We ran r2SCAN+U shifted to the HSE06 gap on PuU₂O₆ (space group Immm) and found that its static refractive index n(0) is 2.94, its high-frequency dielectric constant is 8.65, its index of refraction n for 589 nm light is 2.20, its birefringence in the long-wavelength limit is 0.675, its Δn(589 nm) is 0.862 and its optical absorption edge at 1 μm⁻¹ (direct transitions only) is 1.01 eV.
We ran r2SCAN+U shifted to the HSE06 gap on Rb3WF7 (space group P4/mbm) and found that its static refractive index n(0) is 1.52, its high-frequency dielectric constant is 2.31, its index of refraction n for 589 nm light is 1.53, its birefringence in the long-wavelength limit is 0.004, its Δn(589 nm) is 0.004 and its optical absorption edge at 1 μm⁻¹ (direct transitions only) is 5.87 eV.
We ran r2SCAN shifted to the HSE06 gap on RuCa₂K₃O₆ (space group C2/m) and found that its static refractive index n(0) is 1.98, its high-frequency dielectric constant is 3.92, its index of refraction n for 589 nm light is 2.06, its birefringence in the long-wavelength limit is 0.064, its Δn(589 nm) is 0.079 and its Abbe number is 14.
We ran r2SCAN+rVV10 shifted to the HSE06 gap on dicesium zinc tetraiodide (space group Pnma) and found that its static refractive index n(0) is 1.87, its high-frequency dielectric constant is 3.51, its index of refraction n for 589 nm light is 1.93, its birefringence in the long-wavelength limit is 0.016, its Δn(589 nm) is 0.017 and its Abbe number is 23.
We ran r2SCAN+rVV10 shifted to the HSE06 gap on SmRbS₄ (space group P4/nbm) and found that its static refractive index n(0) is 2.32, its high-frequency dielectric constant is 5.37, its index of refraction n for 589 nm light is 2.44, its birefringence in the long-wavelength limit is 0.308, its Δn(589 nm) is 0.363 and its optical absorption edge at 1 μm⁻¹ (direct transitions only) is 3.19 eV.
We ran r2SCAN+rVV10 shifted to the HSE06 gap on C₅H₆O₆U (space group P2₁/c) and found that its static refractive index n(0) is 1.70, its high-frequency dielectric constant is 2.89, its index of refraction n for 589 nm light is 1.73, its birefringence in the long-wavelength limit is 0.044, its Δn(589 nm) is 0.049 and its Abbe number is 39.
When Ni₂Na₂KO₄ (space group P2₁/c) is calculated with r2SCAN+U shifted to the HSE06 gap, the static refractive index n(0) is 1.97, the high-frequency dielectric constant is 3.90, the index of refraction n for 589 nm light is 2.38, the birefringence in the long-wavelength limit is 0.547, the Δn(589 nm) is 1.298 and the optical absorption edge at 1 μm⁻¹ (direct transitions only) is 2.26 eV.
We ran r2SCAN+U shifted to the HSE06 gap on cryolite-type TiNa₃F₆ and found that its static refractive index n(0) is 1.41, its high-frequency dielectric constant is 2.00, its index of refraction n for 589 nm light is 1.42, its birefringence in the long-wavelength limit is 0.010, its Δn(589 nm) is 0.011 and its Abbe number is 75. Measurements on it find a refractive index of 1.387 (powder, at 589 nm, greatest principal value, optical microscopy).
We ran r2SCAN+rVV10 shifted to the HSE06 gap on NpLiCsS₃ (space group Cmcm) and found that its static refractive index n(0) is 2.16, its high-frequency dielectric constant is 4.68, its index of refraction n for 589 nm light is 2.27, its birefringence in the long-wavelength limit is 0.186, its Δn(589 nm) is 0.231 and its optical absorption edge at 1 μm⁻¹ (direct transitions only) is 2.91 eV.
When rhombohedral lanthanum nickel manganese oxide (space group R3̄) is calculated with r2SCAN+U shifted to the HSE06 gap, the static refractive index n(0) is 2.38, the high-frequency dielectric constant is 5.68, the index of refraction n for 589 nm light is 2.53, the birefringence in the long-wavelength limit is 0.044, the Δn(589 nm) is 0.047 and the Abbe number is 11.
When Ba₂O₂H₂ICl (space group P3m1) is calculated with r2SCAN shifted to the HSE06 gap+SOC, the static refractive index n(0) is 1.74, the high-frequency dielectric constant is 3.04, the index of refraction n for 589 nm light is 1.77, the birefringence in the long-wavelength limit is 0.024, the Δn(589 nm) is 0.025 and the Abbe number is 34.
We ran r2SCAN shifted to the HSE06 gap on SrNbF7 (space group P21/m) and found that its static refractive index n(0) is 1.59, its high-frequency dielectric constant is 2.54, its index of refraction n for 589 nm light is 1.61, its birefringence in the long-wavelength limit is 0.014, its Δn(589 nm) is 0.014 and its Abbe number is 64.
We ran r2SCAN+rVV10 shifted to the HSE06 gap on ordered RbI₀.₅Br₀.₅ (space group R3̄m) and found that its static refractive index n(0) is 1.66, its high-frequency dielectric constant is 2.75, its index of refraction n for 589 nm light is 1.69, its birefringence in the long-wavelength limit is 0.003, its Δn(589 nm) is 0.003 and its Abbe number is 31.
When ScY₃S₆ (space group R3̄) is calculated with r2SCAN shifted to the HSE06 gap, the static refractive index n(0) is 2.36, the high-frequency dielectric constant is 5.57, the index of refraction n for 589 nm light is 2.49, the birefringence in the long-wavelength limit is 0.039, the Δn(589 nm) is 0.042 and the Abbe number is 14.
When C₆H₈I₄N₄Pb (space group C2/c) is calculated with r2SCAN shifted to the HSE06 gap+SOC, the static refractive index n(0) is 2.22, the high-frequency dielectric constant is 4.92, the index of refraction n for 589 nm light is 2.47, the birefringence in the long-wavelength limit is 0.291, the Δn(589 nm) is 0.343 and the optical absorption edge at 1 μm⁻¹ (direct transitions only) is 1.78 eV.
When barium tetrafluoridobromate(III) (space group I4̄) is calculated with r2SCAN shifted to the HSE06 gap, the static refractive index n(0) is 1.67, the high-frequency dielectric constant is 2.80, the index of refraction n for 589 nm light is 1.70, the birefringence in the long-wavelength limit is 0.167, the Δn(589 nm) is 0.180 and the Abbe number is 35.